SrHgSn2O6 (Pmn21) by DFT (r2SCAN) => mean atomic volume 12.9 Å³/atom
LiI·H2O (Pmma) by r2SCAN+rVV10 => mean atomic volume 15.1 Å³/atom
As2P7Sn12 (P-3m1) by DFT (r2SCAN) => mean atomic volume 23.6 Å³/atom
Cu9Al16 (Fm-3m) by DFT (r2SCAN) => mean atomic volume 15.2 Å³/atom
rock-salt potassium hydride by DFT (r2SCAN) => mean atomic volume 22.7 Å³/atom [measured: volume 23.15 Å³/atom (diffraction)]
lithium indium diphosphate (P2_1) by DFT (r2SCAN) => mean atomic volume 12.6 Å³/atom
In3AlSe5S (P1) by r2SCAN+rVV10 => mean atomic volume 27.6 Å³/atom
S6Ti2Zr (P-31m) by r2SCAN+rVV10 => mean atomic volume 20.5 Å³/atom